Calculated properties

Formula, Space group, Case, Theory, Remark, Result, measured
orthorhombic Ba2GdInSe5, #36, -, vdW-DF-cx, -, calculated band gap 1.0 eV, band gap = 2.24 eV (diffuse reflectance)
zircon dysprosium orthovanadate, -, -, MS2, -, isotropic shear modulus 51.1 GPa; isotropic Young's modulus 137 GPa; isotropic Poisson's ratio 0.340; elastic constant C11 249 GPa; elastic constant C12 54.9 GPa; elastic constant C13 95.6 GPa, "C11 = 242 GPa, C12 = 50 GPa"
RbC8, Fddd, -, vdW-DF3-opt2, -, volume 13 Å³ per atom, -
orthorhombic YAu3, #59, -, PBE, -, volume 20 Å³ per atom, -
tetragonal CsPb2Br5, I4/mcm, -, "PBE+D3, Reuss's bound, as under hydrostatic pressure", -, bulk modulus 14 GPa, "bulk modulus = 11.5 GPa (tetragonal layered, high-pressure diffraction)"
orthorhombic zinc silicon nitride, #33, geometry optimized with r2SCAN, LAK, -, calculated least direct gap 4.57 eV, -
monoclinic zinc tungsten oxide, -, -, revPBE+D3, -, formation energy -1.8 eV per atom, formation enthalpy = -293 kcal/mol (298 K)
tetragonal Fe2Ge3, #116, -, r²SCAN, -, lattice constant a 5.570 Å, "a = 5.599, c = 8.953 Å (single crystal, 298 K, single-crystal X-ray diffraction)"
ZnCo2O4, Fd-3m, -, vdW-DF3-opt2, -, lattice constant a 8.090 Å, a = 8.047 Å (spinel)
beryllonite (NaBePO4), P21/c, -, LDA, "of the electrons alone, at long wavelengths", refractive index 1.61; birefringence 0.0115, "refractive index = 1.558 (beryllonite, at 589 nm, monoclinic mineral), size of the birefringence = 0.009 (beryllonite, single crystal, at 589 nm)"
orthorhombic lutetium monosilicide (LuSi), #63, -, AM05, -, volume 19 Å³ per atom, -
hexagonal chromium gallium carbide (Cr2GaC), #194, -, "r2SCAN, Reuss's bound at 300 K", -, bulk modulus 136 GPa, bulk modulus = 188 GPa (MAX phase)
Pd3Si, Pnma, -, PBEsol, -, formation energy -0.7 eV per atom, "formation enthalpy = -252.3 kJ/mol, or -0.65373 eV/atom"
orthorhombic Rb4Ge(P2Se6)2, #29, -, r2SCAN0, -, lattice constant a 14.487 Å; lattice constant b 7.511 Å; lattice constant c 24.529 Å, "a = 14.188, b = 7.357, c = 24.291 Å (293 K, diffraction, on the paper's own axes)"
YCo3B2, P6/mmm, -, revPBE+D3, -, volume 10 Å³ per atom, volume = 11.11 Å³/atom (diffraction)
cubic magnesia (MgO), #225, -, HSE06+D3, -, formation energy -3.0 eV per atom, "formation enthalpy = -601.7 kJ/mol (NaCl type, 298 K)"
monoclinic lead(II) chromate (PbCrO4), #14, -, vdW-DF-cx, -, formation energy -1.7 eV per atom, formation enthalpy = -910 kJ/mol (298 K)
α-AgGaO2, R-3m, -, revPBE+D3, -, isotropic shear modulus 43.6 GPa; isotropic Young's modulus 119 GPa; isotropic Poisson's ratio 0.362; elastic constant C11 236 GPa; elastic constant C12 80.8 GPa; elastic constant C13 70.2 GPa, -
Heusler Pd2HfAl, Fm-3m, -, vdW-DF-cx, -, volume 16 Å³ per atom, -
δ-MoN, P63mc, -, SCAN, -, spin moment of Mo 0.00 μB, -
orthorhombic IrGe, #62, -, MS2, -, lattice constant a 5.540 Å; lattice constant b 3.533 Å; lattice constant c 6.230 Å, "a = 5.6, b = 3.494, c = 6.287 Å (295 K, powder X-ray diffraction, on the paper's own axes)"
orthorhombic chromium(III) oxide chloride (CrOCl), #59, -, PBE+U, -, formation energy -1.9 eV per atom, formation enthalpy = -139 kcal/mol
monoclinic CeWO4Cl, #7, -, PBE0, -, calculated least direct gap 3.87 eV, -
Sc5Ga3, P63/mcm, -, vdW-DF3-opt2, -, lattice constant a 8.037 Å; lattice constant c 5.883 Å, "a = 8.067, c = 6.036 Å (Si3Mn5 type)"
CdCl2-type nickel dichloride, -, -, HSE06+D3, D3 may have made this false, spin moment of Ni 1.67 μB, ordered moment = 2.11 μB (for Ni)
monoclinic potassium lead chloride (KPb2Cl5), #14, -, revPBE+D3, it relaxed far from the starting structure; the highest polar mode's, TO phonon at Γ 214 cm⁻¹, -
cubic barium boride (BaB6), #221, geometry optimized with r2SCAN, HSE06, -, calculated band gap 0.4 eV, -
alpha-samarium metal, -, -, r2SCANh, perhaps far from converged in the k-mesh, Debye temperature 184 K, "Debye temperature = 145 K (293 K, calorimetric)"
orthorhombic YNiC2, #38, -, r2SCANh, -, Debye temperature 617 K, "YNiC2 (Cm): Debye temperature = 620 K (polycrystal, calorimetric, relaxation calorimetry)"
chalcostibite copper antimony disulphide, #62, based on the r²SCAN-rVV10 crystal structure, PBE0, -, calculated band gap 2.3 eV, band gap = 1.5 eV (approximate)
orthorhombic diruthenium trisilicide (Ru2Si3), #60, -, PBE, -, formation energy -0.6 eV per atom, -
monazite cerium orthophosphate, -, -, revPBE+D3, -, calculated band gap 0.2 eV, -